DFT results

As measured, BN (F-43m) has a C44 of 480 GPa (cubic). With optB86b-vdW, we obtain for c-boron nitride a C33 of 780 GPa, a C44 of 446 GPa and a C66 of 446 GPa. Calculations on MnP-type PdGe (Pnma) with vdW-DF-cx yield a formation energy of -0.5 eV per atom. Measurements on Li3BO3 (P21/c) find a volume of 8.74 Å³/atom (diffraction). With DFT-PBE, we obtain for α-trilithium borate an atomic volume of 9 Å^3/atom. In experiments on Ni3Al (Pm-3m), the bulk modulus is 171 GPa. With vdW-DF2, we obtain for gamma′-trinickel aluminide (#221) a bulk modulus of 151 GPa. Experiment gives TlBr (Pm-3m) a zone-centre TO phonon of 43 cm⁻¹ (table mostly at 300 K). Calculations on CsCl-type thallous bromide with vdW-DF2 yield a zone-center transverse-optic mode frequency ωTO of 31.1 1/cm. With r²SCAN+rVV10, we obtain for zirconium tin carbide MAX phase a bulk modulus of 140 GPa. When Fe2TiO4 (Fd-3m) is measured, the volume is 11.14 Å³/atom (diffraction). With vdW-DF2, we obtain for inverse spinel ferrous orthotitanate (#74) an atomic volume of 11 Å^3/atom. When Mn3Si (Fm-3m) is measured, a = 5.728 Å (DO3, powder, X-ray diffraction). Calculations on trimanganese silicide (Mn3Si) (#225) with vdW-DF-cx yield a cell parameter a of 5.565 Å.